formula; symmetry; case; method; remark; result; observed
CuS; C2/c; -; DFT (r2SCAN); -; mean atomic volume 16.2 Å3/atom; CuS (P63/mmc): volume = 17.01 Å³/atom (diffraction)
GeMnPt; P63/mmc; -; SevenNet-l3i5 (machine-learned potential); -; minimum optical phonon frequency ω_min at the Γ point (imaginary modes negative) -63.92 cm-1; -
Br4ClCs2In; I4mm; -; DFT (r2SCAN); -; "lattice parameter along the a axis 7.968 angstrom; c 10.26 angstrom; density 3.752 g/cm3; average distance from each atom to its closest neighbor 2.867 angstrom"; -
Ag2O4Zn; Fd-3m; lattice fixed to that of Cu2ZnO4; revTPSS; doubtful: a missing or small moment may come from starting with too little spin, or none; electronic density of states near the Fermi level (within about 0.4 eV) 0.956 states/eV per atom; -
Nb2Ni5Ta2; Immm; -; hybrid DFT (HSE06); -; formation energy -0.05 eV per atom; -
AgBaLuS2Te; Cmcm; -; DFT (r2SCAN); -; mean atomic volume 27.9 Å3/atom; -
C5Si2Ta2W; R3m; lattice fixed to that of WTi2Si2C5; SG4; -; electronic density of states near the Fermi level (within about 0.2 eV) 0.384 states/eV per atom; -
La4Ge2SSe; Cmmm; -; PET-OMAD-S (machine-learned potential); without LO-TO splitting; ω_max(Γ) 205 cm-1; -